DFT results

Fe2Al in P-3m1, trigonal / r2SCAN / calculated band gap 0.00 eV
Ni3O4 in Cmmm, orthorhombic / HSE06 / largest atomic moment 1.69 μB / magnetisation 0.00 T / lead of parallel spins over the best other order -94 meV per magnetic atom
bismuth oxyfluoride (BiOF) in P-62m, hexagonal / r2SCAN / calculated band gap 1.45 eV; vs experimental value: BiOF (P4/nmm): band gap = 3.64 eV (optical gap)
NaRu2P2 in I4/mmm / the RPA on formation and cohesion (on PBEsol's orbitals) / cohesive energy by the RPA 4.70 eV per atom / formation energy by the RPA -0.56 eV per atom
Fe3SbO4(AsO4)2 in P1, triclinic / r2SCAN+U / formation energy -1.51 eV/atom
LaCo2Ir3 in P6/mmm / PBE / formation energy -0.29 eV/atom
MnTi2N2 in P4/nmm, tetragonal / r2SCAN / volume 10.3 Å³/atom
Cu2CdTiTe4 in P-42m / r2SCAN+rVV10 / net magnetic moment 0.00 μB/atom
La3TeS2Br3 in P21/m, monoclinic / r2SCAN+D4 / net magnetic moment 0.00 μB/atom
Be2MnI6 in Ibam, orthorhombic / r2SCAN+U / volume 39.6 Å³/atom
thallium monosulfide (TlS) in Pnma, orthorhombic / r2SCAN+rVV10 / formation energy -0.27 eV/atom; vs experimental value: TlS (I4/mcm): formation enthalpy = -52.72 kJ/mol, or -0.2732 eV/atom (298 K)
NaTlCl4 in P21/c, monoclinic / HSE06 / calculated least direct gap 2.97 eV
Na2CaZn3As4 in Imm2 / PBEsol, at 300 K with vibrations / volume at 300 K with vibrations by PBEsol 20.45 Å³ per atom
ZrMnFe3P2 in Pmn21, orthorhombic / r2SCAN / volume 12.8 Å³/atom
RaBaFeTeO6 in C2/m / r2SCAN+U / volume 14.7 Å³/atom
monoclinic LiYO2 in P21/c / r2SCAN / volume 13.0 Å³/atom; vs experimental value: volume = 12.87 Å³/atom (diffraction)